Calculated properties

Compound & Symmetry & Theory & Volume [Å3/atom] & experiment \\
\hline
barium actinium platinum antimonide BaAcPt$_{2}$Sb$_{2}$ & P-3m1 & DFT (PBEsol) & 28 & - \\
La$_{2}$Th$_{3}$Si$_{3}$C & P6$_{3}$/mcm & r²SCAN+rVV10 & 25 & - \\
Li$_{2}$GeF$_{6}$ & Fm-3m & HSE06 hybrid DFT & 12 & Li2GeF6 (P321): volume 10.48 Å³/atom (diffraction) \\
nickel beryllium silicide NiBeSi & Pnma & r2SCAN meta-GGA & 10 & - \\
indium gallium oxide InGaO$_{3}$ & Pna2$_{1}$ & HSE06 hybrid DFT & 12 & InGaO3 (P63/mmc): volume 11.42 Å³/atom (diffraction) \\
Ag$_{3}$SeBr & P2$_{1}$/m & r²SCAN+rVV10 & 22 & - \\
copper sulfide Cu$_{3}$S$_{4}$ & P-3m1 & r2SCAN meta-GGA & 17 & - \\
titanium cobalt phosphide TiCoP & Pnma & r2SCAN meta-GGA & 12 & - \\
Na2PdSb2 & Cmcm & r²SCAN+rVV10 & 26 & - \\
InAuBa₆N₂ & Cm & r2SCAN meta-GGA & 35 & - \\
chromium selenide CrSe & Cccm & r²SCAN+rVV10 & 22 & CrSe (P63/mmc): volume 17.97 Å³/atom (diffraction) \\
rhenium aluminum germanide Re$_{2}$Al$_{3}$Ge & P4mm & DFT (PBE) & 15 & - \\
Sc-Pd-Pt compound Sc$_{2}$PdPt & P4/mmm & r2SCAN meta-GGA & 18 & - \\
Sc-Nb-Sn compound ScNbSn & P6$_{3}$/mmc & r2SCAN meta-GGA & 20 & - \\
strontium lead oxide SrPb$_{2}$O$_{3}$ & P2$_{1}$3 & r2SCAN meta-GGA & 22 & - \\
Pd2Se2S & Cmc21 & r²SCAN+rVV10 & 26 & - \\
Li-Au-Sn compound LiAu$_{2}$Sn & Fm-3m & r2SCAN meta-GGA & 18 & - \\
L11 PtCu & - & r2SCAN meta-GGA & 14 & - \\
silver gold aluminum selenide AgAuAl$_{2}$Se$_{4}$ & I-4 & r2SCAN meta-GGA & 24 & - \\
SnBrF & P4/nmm & HSE06+D3 & 21 & - \\
La$_{2}$Ir$_{2}$GeAs & Imm2 & r2SCAN meta-GGA & 22 & - \\
lithium palladium hydride Li$_{3}$PdH$_{4}$ & P-6m2 & DFT (PBEsol) & 8 & - \\
Zr-Sn compound Zr$_{3}$Sn & Pm-3m & DFT (PBEsol) & 21 & Zr3Sn (Pm-3n): volume 22.31 Å³/atom (diffraction) \\
InNbWO6 & Imma & r2SCAN meta-GGA & 16 & - \\
silver selenide Ag$_{2}$Se & R-3m & r²SCAN+rVV10 & 25 & Ag2Se (P212121): volume 19.80 Å³/atom (diffraction) \\
Ba-Pb compound BaPb$_{3}$ & Pm-3m & r2SCAN meta-GGA & 33 & - \\
Cr-Ir-Pt-Be compound CrIrPtBe & P4mm & DFT (PBEsol) & 12 & - \\
TlOH & P-3m1 & vdW-DF-cx & 17 & - \\
YBi & P63/mmc & r2SCAN meta-GGA & 32 & - \\
Pb(N$_{3}$)Br & Pnma & r2SCAN meta-GGA & 19 & - \\
CsDy2Cu3S5 & Cmc21 & r2SCAN meta-GGA & 21 & CsDy2Cu3S5 (Cmcm): volume 21.55 Å³/atom (diffraction) \\
Nb3O7F & Cmm2 & r2SCAN meta-GGA & 14 & - \\